First-principles data

formula  space group  case  experimental value  functional  remark  result
triclinic O11Ta2Y4  P-1  -  -  HSE  -  calculated minimum vertical band gap 5.490 eV
Na2CuAsO4  P1  -  -  HSE  doubtful  calculated minimum vertical band gap 2.191 eV
rhombohedral Al7P4Sb3  R3  -  -  HSE  -  calculated minimum vertical band gap 2.243 eV; hole effective mass (harmonic mean over directions) 0.319 m_0
tetragonal ordered Sn0.2Si0.8  I41/amd  cell parameters taken from GeSi4  -  HSE  -  calculated minimum vertical band gap 0.544 eV; polycrystalline shear modulus in the Voigt-Reuss-Hill approximation 55.62 GPa; isotropic Young's modulus in the Voigt–Reuss–Hill (VRH) scheme 144.9 GPa; elastic stiffness constant C11 206.7 GPa; elastic stiffness constant C12 66.16 GPa; elastic stiffness constant C13 95.13 GPa
rhombohedral F6HgPb  R-3  -  -  LDA  -  calculated minimum vertical band gap 1.464 eV
rhombohedral BaO3Sn  R-3  -  BaO3Sn (cubic perovskite, Pm-3m): smallest direct gap 3.5 eV (approximate)  rSCAN  -  calculated minimum vertical band gap 3.861 eV
orthorhombic Ga2Te5  Cmc21  uniaxially strained by -0.8% along [100]  Ga2Te5 (I4/m): smallest direct gap 1.36 eV (film, optical absorption corrected for scattering)  HSE06+D3  -  calculated minimum vertical band gap 1.484 eV
trigonal F6LiTiTl  P312  biaxial ε_∥ = +1.5%, (0001) plane  -  rSCAN  -  calculated minimum vertical band gap 4.077 eV
trigonal HgMg5S4Te2  P3m1  -  -  WC  -  calculated minimum vertical band gap 0.484 eV
triclinic C20H14P2O2  P-1  -  -  HISS  -  calculated minimum vertical band gap 2.185 eV
tetragonal Br5ClCs2Hf  I4mm  -  -  B3LYP  -  calculated minimum vertical band gap 4.823 eV
MgCd3Zn2Se6  Cm  -1.5% biaxial strain in the (001) plane  -  AK13  -  calculated minimum vertical band gap 2.446 eV
tetragonal Mg2PbTe5Zn2  I-4m2  cell parameters taken from Mg2CdZn2Te5  -  MN15  -  calculated minimum vertical band gap 3.067 eV
rhombohedral MgO6Sc2Zr  R3  -  -  AM05  -  calculated minimum vertical band gap 4.444 eV
monoclinic Ge2InLuO7  C2/m  cell parameters taken from InScGe2O7  -  HSE  doubtful: a control may not isolate what it is meant to, or may not be quite as described  calculated minimum vertical band gap 4.927 eV
Cs3RhClF5  Cm  -  -  Hartree-Fock  -  calculated minimum vertical band gap 12.47 eV